Computed values

In5N2As2Sb in No. 160, +2% strain applied along the [0001] axis
functional: PET-MAD-S 1.6 (machine-learned potential)
V/N: 24.0 A^3/atom

Co4CuSn5 in P4/mmm
functional: PET-OMat-S (machine-learned potential)
V/N: 16.5 A^3/atom

UAsTe in No. 129, ε_biax = +3% in the (001) plane
functional: r2SCAN meta-GGA
V/N: 27.1 A^3/atom
experiment: unstrained UAsTe (P4/nmm): volume = 25.36 Å³/atom (diffraction)

Ag2CdSiS3Te in No. 1
functional: GGA-PBEsol
V/N: 23.5 A^3/atom

Ba2UCrO6 in No. 225
functional: GGA-PBEsol
V/N: 14.0 A^3/atom

LaVGeN in P4/nmm
functional: GGA-PBEsol
V/N: 16.4 A^3/atom

indium monoxide in No. 92
functional: GGA-PBEsol
V/N: 21.9 A^3/atom

Ti3SnO in No. 221
functional: GGA-PBEsol
V/N: 14.4 A^3/atom

Hf7AlN2 in No. 225
functional: BEEF-vdW
V/N: 17.8 A^3/atom

Ba6MgPbO2 in Fm-3m
functional: r²SCAN+rVV10
V/N: 33.3 A^3/atom

bcc tin
functional: mBEEF
V/N: 25.8 A^3/atom
experiment: Sn (I41/amd): volume = 27.05 Å³/atom (diffraction)

HfZrMo4O16 in C2/m
functional: GGA-PBEsol
V/N: 16.3 A^3/atom

Hg6STe5 in P3m1
functional: GGA-PBEsol
V/N: 33.1 A^3/atom

Mg2PbZnTe4 in No. 6
functional: PET-MAD-S 1.6 (machine-learned potential)
V/N: 34.3 A^3/atom

Hf3InN2 in No. 194, at 16 gigapascals
functional: GGA-PBEsol
V/N: 13.6 A^3/atom

CaAu5Si2 in No. 71, -1% strain applied along the [010] axis
functional: r2SCAN meta-GGA
V/N: 19.0 A^3/atom

NaAlSi in P4/nmm, -2% biaxial strain in the (001) plane
functional: GGA-PBEsol
V/N: 19.9 A^3/atom
experiment: unstrained NaAlSi (P4/nmm): volume = 21.03 Å³/atom (diffraction)

18R-tin(IV) selenide in No. 166
functional: r²SCAN+D3(BJ)
V/N: 26.3 A^3/atom
experiment: SnSe2 (P-3m1): volume = 25.64 Å³/atom (diffraction)

C8H18N2O4 in No. 12, at 6 gigapascals
functional: rVV10
V/N: 6.6 A^3/atom
experiment: C8H18N2O4 (C2/m) at ambient pressure: volume = 8.38 Å³/atom (298 K, diffraction)

YV2Al4 in I4/mmm
functional: SOGGA
V/N: 16.4 A^3/atom

indium disilicate in No. 227
functional: HSE06 hybrid DFT
V/N: 9.5 A^3/atom
experiment: In2Si2O7 (C2/m): volume = 11.89 Å³/atom (300 K, diffraction)

Cd4ZnSe5 in No. 82, ε_biax = -3.6% in the (001) plane
functional: r2SCAN meta-GGA
V/N: 26.8 A^3/atom

C6H11Cl3O2 in No. 14, at 2 gigapascals
functional: r²SCAN+D4
V/N: 9.0 A^3/atom
experiment: C6H11Cl3O2 (P21/c) at ambient pressure: volume = 10.42 Å³/atom (223 K, diffraction)

Hf3PtS2Se6 in No. 10, -0.5% strain applied along the [010] axis
functional: r²SCAN+D3(BJ)
V/N: 23.5 A^3/atom

PdNiGe2 in No. 99
functional: r2SCAN meta-GGA
V/N: 14.4 A^3/atom

ZrV2WN2 in Pmma
functional: PET-MAD-S 1.6 (machine-learned potential)
V/N: 11.8 A^3/atom

LaYSc2O6 in P4/mmm
functional: GGA-PBEsol
V/N: 12.8 A^3/atom

NiMoH6 in No. 166
functional: GGA-PBEsol
V/N: 5.6 A^3/atom

Pb3MoO6 in No. 12
functional: GGA-PBEsol
V/N: 15.1 A^3/atom

Y2Sc2BiTe3 in Cmmm
functional: vdW-DF-cx
V/N: 27.3 A^3/atom

Co7Ni5 in No. 25, +2% strain applied along the [001] axis
functional: EAM (force field)
V/N: 11.1 A^3/atom

KCd2Zn2As3 in R-3m
functional: GGA-PBEsol
V/N: 23.9 A^3/atom